Computed values

| crystal | symmetry | case | experiment | method | remark | result |
|---|---|---|---|---|---|---|
| m-hafnium oxide | - | P-for-O substitution, O site with Hf coordination number 4 and average bond distance 2.20 Å, supercell moment 0 μB for charge +3, 1 μB for charge +2, metastable atomic arrangement for charge +2 | - | HSE06 | it has rearranged away from the named sites; one charge is never the lowest (negative U); the carrier changes its orbital on the way; such barriers missed their lab check, and real ones can be far lower | Marcus electron-capture barrier, q = +3 0.00 eV |
| Mo(110) (clean surface) | - | surface Mo atom (bonded to 10 Mo, and to C of the adsorbate; level with the adsorbate-free surface's top heavy atom; one of 3 alike) beside the adsorbed product of the step SiMe3* → SiMe2* + Me* (earlier: SiMe3(NMe2) dissociates at its bond to NMe2), adsorbed at an areal density of 0.89/nm² | - | r2SCAN on r2SCAN+rVV10 geometries | the product may have lower forms | Q_Bader of Mo (ground state) 0.11 e; Mo Bader charge (core-hole state, incl. hole charge) -0.32 e; max–min spread in initial-state Mo 3d5/2 chemical shifts among like atoms 0.21 eV |
| gas-phase reaction C6H5NH2 + SiCl(OSiH3)3 → HCl + Si(OSiH3)3(NHC6H5) | - | second reactant: a molecular model of a chloride; surface modeled: silica | - | transition-state theory with Eckart tunneling on ωB97M-V//ωB97X-D3(BJ) | not checked against measurements | decadic logarithm of the fraction of reactive collisions in the infinite-pressure limit at 100 °C -14.0; decadic logarithm of the fraction of reactive collisions in the infinite-pressure limit at 200 °C -12.8; decadic logarithm of the fraction of reactive collisions in the infinite-pressure limit at 300 °C -12.0; decadic logarithm of the fraction of reactive collisions in the infinite-pressure limit at 400 °C -11.4 |
| AlF₃* on Ir(111) | - | - | - | r2SCAN+rVV10//rev-vdW-DF2 | the same calculation in rev-vdW-DF2 missed its lab check | adsorption energy ΔE_ads (exothermic negative) -1.69 eV; E_f [reference phases: Al(s), HF(g), H₂(g)] -5.48 eV |
| HfO₂ with the monoclinic P21/c structure and 6.25% cationic substitution by Si | - | stress-free, Hf₃₀Si₂O₆₄ SQS supercell, one configuration | - | PBEsol | not checked against measurements | min(apc, bpc, cpc) 5.100 Å; intermediate-length cell edge in the pseudocubic setting 5.106 Å; longest cell edge in the pseudocubic setting 5.314 Å |
| reaction Ru(Cp)* + O* → Ru* + cyclo[CH(O)CHCHCHCH]* on Ru(10-15) | - | - | - | rev-vdW-DF2 | this method missed its lab check; the saddle is only one stage's, and another may be higher; the barrier may be far too high, as the path may not begin at the reactant's lowest pose; DFT didn't follow the whole path | ΔE‡ from the separately adsorbed reactants 2.37 eV |
| wurtzite-structure GaN containing 4.17 at.% zinc and 4.17 at.% silicon relative to total cations | - | stress-free, Ga₄₄Zn₂Si₂N₄₈ SQS supercell, one configuration | - | LDA | the same calculation in r2SCAN+rVV10 missed its lab check | electronic dielectric constant in the basal plane 5.62; ε∞,∥ 5.81 |
| stack of α-In2Se3-type In2S3 (fourfold side up), α-In2Se3-type In2S3 (fourfold side up) and α-In2Se3-type In2S3 (fourfold side down) (bottom to top) in AcBbA BaCcB CaAbC stacking | - | stacking listed bottom to top, anions in uppercase | - | r2SCAN+rVV10 | not checked against measurements; rough, as the gap is nearly or fully closed | difference in mean electrostatic potential at the atomic sites (layer 2 minus layer 1, counted from the bottom) 1429.4 mV; electron transfer into layer 2 from the underlying layer 1 5.32 ×10¹² cm⁻²; difference in mean electrostatic potential at the atomic sites (layer 3 minus layer 2, counted from the bottom) -81.9 mV; electron transfer into layer 3 from the underlying layer 2 2.00 ×10¹² cm⁻² |
| one bromine atom incorporated on the aluminum sublattice of Al₃Sc at 2.5 Å below the Al/Sc-terminated (111) face | - | - | - | rev-vdW-DF2 | this method missed its lab check on pure metals; metastable, as the impurity lies over 1 eV lower away from the site | energy to replace one aluminum atom with bromine, referred to gaseous HBr less half a molecule of H₂ and to solid aluminum 1.13 eV; E_seg (vs. equivalent site 4.9 Å deep, negative when this site is preferred) -0.39 eV |
| bare W(110) slab | - | reaction C5H13O2Si* + H2O → C5H14O3Si + H* at a full inhibitor layer of trimethoxy(propyl)silane (bound by Si(nPr)(OMe)3 → SiC5H13O2* + CH2O* + ½ H2; 2.0 per nm²), supercell area 1.48 nm², p_gas = 10 Pa | - | transition-state theory on optB88-vdW//r2SCAN+rVV10 | r2SCAN+rVV10 missed its lab check on layers' densities and losses; a lower path may exist; other bonds change too; the loss may only thin the layer; the reference surface relaxed to a lower form; with estimated vibrations | log10(r_net / s⁻¹) per site at 150 °C, competing reactions neglected -8.8; log10(r_net / s⁻¹) per site at 250 °C, competing reactions neglected -7.0; log10(r_net / s⁻¹) per site at 350 °C, competing reactions neglected -5.7; log10(r_net / s⁻¹) per site at 450 °C, competing reactions neglected -4.8 |
| amorphous In-Ga-Zn-O (In:Ga:Zn = 4:1:1) | - | O atom (bonded to 4 In; 3.34 Å from the defect) at interstitial H (charge +1; as a hydroxyl; nearest metals Zn at 2.5 Å, In at 2.6 Å, Ga at 2.6 Å, In at 2.7 Å and In at 3.0 Å) | - | LAK on r2SCAN geometries | such values missed their lab check; a learned potential made the glass | ¹⁷O NMR quadrupolar coupling parameter C_Q -2.39 MHz |
| ZnO:F (P63mc, [F] = 1.2×10²¹ cm⁻³, 2.78% of O sites) | - | neutral dopants in a periodic supercell, undoped r2SCAN lattice parameters, without SOC | - | r2SCAN | not checked against measurements | Fermi level position above the CBM 1.205 eV |
| In-doped SiGe (F-43m, 7.3×10²⁰ cm⁻³, 3.12% of Si sites substituted) | - | non-SOC calculation, ordered alloy host at its undoped r2SCAN lattice constants, periodic neutral impurity array | - | HSE06 on r2SCAN geometries | not checked against measurements | doping-induced shift of the lowest VBM-derived level -0.794 eV; SW of the lowest VBM sublevel 10 %; doping-induced shift of the second-lowest VBM-derived level 0.189 eV; SW of the 2nd-lowest VBM sublevel 89 % |
| amorphous Si3N4 with 4.3 NH2 and 4.3 NH per nm², carrying the product of N-H* + MoCl5 → N-MoCl4* + HCl | - | H2 adsorbed, 1.16 nm² cell | - | transition-state theory on r2SCAN+rVV10 | not checked against measurements; one patch of a glass that a learned potential made; the precursor's own reaction is doubtful; the slab has a lower form | log10 of the frequency factor for molecular desorption in s⁻¹ at 250 °C 12.6; base-10 logarithm of the rate constant for desorption of the intact molecule in s⁻¹ at 150 °C 12.7; base-10 logarithm of the rate constant for desorption of the intact molecule in s⁻¹ at 250 °C 12.7; base-10 logarithm of the rate constant for desorption of the intact molecule in s⁻¹ at 350 °C 12.6; base-10 logarithm of the rate constant for desorption of the intact molecule in s⁻¹ at 450 °C 12.6 |
| atomic Cl on GaN(0001) with three OH and one H₂O per four top Ga atoms | - | areal density of adsorbates: 0.95 nm⁻² | - | r2SCAN+rVV10 | not checked against measurements; the slab has an unscreened polarization field; the surface is metastable, as it has a lower form | adsorbate binding energy Eb (more negative = stronger binding) -0.89 eV; adsorption energy using one-half the total energy of free Cl₂ as the zero 0.42 eV |
| a single C adatom on Co(0001) | - | - | - | transition-state theory on r2SCAN+rVV10 with RPBE's prefactor | this method missed its lab check on barriers | single-path hopping rate in the most favourable direction at 25 °C 2.7e+10 s⁻¹; single-path hopping rate in the most favourable direction at 100 °C 8.9e+10 s⁻¹; single-path hopping rate in the most favourable direction at 250 °C 3.6e+11 s⁻¹ |
| gas-phase ion-pair formation e⁻ + TiCp2Cl2 → TiCpCl2⁺ + Cp⁻ + e⁻ | - | - | - | r2SCAN-D4//ωB97X-D3(BJ) | not checked against measurements | thermochemical onset at 0 K 8.19 eV |
| gaseous NbCl5(AsH3) | - | name: (arsine)pentachloroniobium | - | ωB97M-V//ωB97X-D3(BJ) | - | E(anion//anion) − E(anion//neutral) -0.39 eV |
| SiO₂(101) (α-cristobalite, single SiOH: 4.9 nm⁻²) | - | O atom (in C4H13N2OZr; bonded to H and Zr; accepting an H bond from O) of the adsorbed product of the step O-Zr(NMe2)3* + H2O → O-Zr(NMe2)2(OH)* + HNMe2 (earlier: Zr(NMe2)4 binds at O-H and loses NMe2 as HNMe2), adsorbed at an areal density of 0.61/nm² | - | HSE06 ΔSCF on r2SCAN+rVV10 geometries | its lab check passed, but had no case like this; the product may have lower forms | O 1s core ionization energy (relative to the vacuum level of the surface with no adsorbate, calibrated using one experimental peak) 537.37 eV; oxygen 1s core-electron binding energy shift (ΔCEBE) from the same level in the substrate -0.59 eV |
| H_i in a melt-quenched a-InGaZnO₄ model, dT/dt = -270 K/ps during the quench | - | sample #3, 168 atoms | - | HSE06 (relaxed in HSE06) + transition-state theory with r2SCAN prefactors | a learned potential made the glass; the activation energy is too high, to judge by measurements | common logarithm of the defect's diffusion coefficient in cm² s⁻¹, charge state +1, 100 °C -22.5; common logarithm of the defect's diffusion coefficient in cm² s⁻¹, charge state +1, 200 °C -17.9; common logarithm of the defect's diffusion coefficient in cm² s⁻¹, charge state +1, 300 °C -15.0; common logarithm of the defect's diffusion coefficient in cm² s⁻¹, charge state +1, 400 °C -12.9 |
| ZrPdGe | #62 | cell setting with b < a < c | a = 6.677, b = 3.954, c = 7.702 Å (quoted from experiment, on the paper's own axes) | r2SCAN | - | cell parameter a 6.707 Å; unit-cell edge length b 3.963 Å; lattice parameter c 7.735 Å |
| ZrO₂ (amorphous) between the (111) faces of two platinum electrodes | - | Zr atom (bonded to 4 O at 1.93 to 2.14 Å and 2 Pt at 2.78 to 2.93 Å; 2.3 Å into the amorphous ZrO2 from the electrode's outer plane) in a stack | - | PBEsol ΔSCF on r2SCAN geometries | atoms' shifts narrowly missed their lab check; one small model of the interface; the oxide's binding energies are probably too high | Zr 3d binding-energy shift from gaseous ZrF₄ (Fermi-level reference for the solid, vacuum-level reference for the gas) -10.30 eV |
| gas-phase dissociation AlH3(NEtMe2) → AlH2(NEtMe2) + H | - | - | - | CCSD(T)//ωB97X-D3(BJ) | not checked against measurements | BDE at 0 K 3.75 eV |
| gas-phase reaction [WBr5]2 → 2 WBr5 | - | - | - | a collision-limit estimate on ωB97M(2)//PBE0-D3(BJ) | not checked against measurements; a ground state's spin is unsure; spin-orbit coupling is treated only roughly | log₁₀ of the upper-bound high-pressure-limit rate coefficient in s⁻¹ at 200 °C 11.3; log₁₀ of the upper-bound high-pressure-limit rate coefficient in s⁻¹ at 300 °C 12.9 |